Calculated properties

Calculations on Ni6BSi2 (P-62m) with PET-OMat-S (machine-learned potential) yield a volume of 10 Å³ per atom. In experiments on it, the volume is 10.38 Å³/atom (diffraction).
With DFT (LDA), we obtain for AgSbSe2 (R-3m) an energy of formation of -0.2 eV per atom. In experiments on AgSbSe2 (Fm-3m), the formation enthalpy is -91 kJ/mol (298 K, EMF).
Calculations on ordered Sc0.5In0.5N (R-3m) with SevenNet-l3i5 (machine-learned potential) yield a lowest optical phonon at the zone centre (negative if imaginary) of 130.8 cm⁻¹.
With DFT-PBE, we obtain for a free-standing 2D crystal of ZrSSe a mean electron mass of 0.44 electron masses.
Calculations on SiO2 (P6_522) with DFT-PBEsol yield a lowest optical phonon at the zone centre (negative if imaginary) of -54.06 cm⁻¹, a mean electronic relative permittivity of 2.006, a long-wavelength refractive index (mean over directions) of 1.416 and a birefringence (extraordinary less ordinary index) of 0.005. Experiment gives SiO2 (amorphous) an electronic permittivity of 2.15 (high-frequency dielectric constant). Experiment gives SiO2 (amorphous, fused quartz) a refractive index of 1.46 (visible). Experiment gives SiO2 (quartz (amethyst), P3121) a size of the birefringence of 0.009 (single crystal).
Calculations on CuAu-type LiBi (under an applied pressure of 2 GPa) with DFT-PBE (remark: doubtful) yield a density of states within about 0.2 eV of the Fermi level of 0.307 states/eV per atom.
Calculations on In2GaAl3P6 (Cm) (ε_[010] = -1%, uniaxial) with DFT-PBEsol yield a longest distance from Ga to its first shell of neighbours of 2.405 Å and a mean transverse strain of 0.263 %.
With DFT-PBEsol, we obtain for GeSiO4 (P21) (+1% biaxial strain in the (001) plane) a mean electron mass of 0.54 electron masses.